Calculated properties

compound  symmetry  method  cell volume per atom [Å³ per atom]  measured
Ruddlesden-Popper Sr2TiO4  -  DFT-r2SCAN  14  volume 13.58 Å³/atom (diffraction)
rhombohedral Na2Sr3NdCuZn4Si5  R3m  r2SCAN+rVV10  22  -